[PBEsol+DMFT] Ge6Ir4Mn (space group I-42m, tetragonal) (remark: not the ground state): calculated bandgap energy = 0.0 eV
[GGA-PBEsol] ordered Sr0.2Ca0.8O (space group C2/m, monoclinic): calculated bandgap energy = 3.4 eV
[HSE] L12 AgPt3, +1% [110] uniaxial strain: calculated bandgap energy = 0.0 eV
[r²SCAN] double perovskite Ba2O6SbY (space group Fm-3m, cubic): calculated bandgap energy = 4.7 eV
[vdW-DF-C09] AlNi6Tl3Y2 (space group C2/m, monoclinic), (100) biaxial strain, ε = +1%: calculated bandgap energy = 0.0 eV
[GW (G0W0@PBE)] P (space group I4/mmm): calculated bandgap energy = 0.0 eV [observed: P (black phosphorus (orthorhombic layered), Cmce): band gap = 0.29 eV (2 K, photoluminescence)]
[N12] hexagonal-diamond Ge, sheared by +4.5% between the [0001] and [1-100] axes: calculated bandgap energy = 0.0 eV
[HSE] NPdSSc (space group P4/mmm, tetragonal), at the lattice parameters of ScNiNS: calculated bandgap energy = 0.0 eV
[PBEsol+DMFT] Ti3Ir (space group Fm-3m) (remark: not the ground state): calculated bandgap energy = 0.0 eV [observed: Ti3Ir (A15, Pm-3n): band gap = 0 eV (a metal, no gap)]
[HSE06+D3] orthorhombic S3Sb2, sheared by +1.5% between the [001] and [010] axes: calculated bandgap energy = 1.9 eV [observed: unstrained S3Sb2 (orthorhombic, Pnma): band gap = 1.72 eV (298 K, direct)]
[GGA-PBEsol] Ga4SnTe7 (space group Pc, monoclinic): calculated bandgap energy = 0.9 eV
[HSE06+D3] C6H4F4I2N2 (space group P-1, triclinic): calculated bandgap energy = 4.6 eV
[HSEsol] HfZr2TiN4 (space group Pmm2): calculated bandgap energy = 0.0 eV
[GGA-PBEsol] D019 Fe3Ge (space group P6_3/mmc, hexagonal), +1.2% [0001] uniaxial strain: calculated bandgap energy = 0.0 eV
[HSE] Fe3Ni2PtRh2 (space group Cm, monoclinic): calculated bandgap energy = 0.0 eV
[TASK] C18H10Cl2O2S2 (space group P-1, triclinic), at a pressure of 1 GPa: calculated bandgap energy = 1.6 eV [observed: C18H10Cl2O2S2 (P-1) at ambient pressure: optical gap = 2.08 eV (295 K, optical spectroscopy)]
[SCAN] C3H9ClGe (space group P2_1/m, monoclinic), at the lattice parameters of C3H9ClSi: calculated bandgap energy = 5.9 eV
[GGA-PBEsol] CoMn3 (space group Immm, orthorhombic): calculated bandgap energy = 0.0 eV
[HISS] HgPbY (space group P6_3mc, hexagonal): calculated bandgap energy = 0.0 eV
[HSE] Mg3Sn4GeO8 (space group Pm), at 6 GPa: calculated bandgap energy = 1.0 eV
[GGA-PBEsol] Co10Ir5Rh (space group C222, orthorhombic): calculated bandgap energy = 0.0 eV
[rSCAN] In3Pd2 (space group P-3m1, trigonal), (0001) biaxial strain, ε = -1.2%: calculated bandgap energy = 0.0 eV
[r²SCAN] Zn8Se3Te5 (space group P3m1): calculated bandgap energy = 1.0 eV
[HSE] CuPdSr4Zn2 (space group P-62m, hexagonal): calculated bandgap energy = 0.0 eV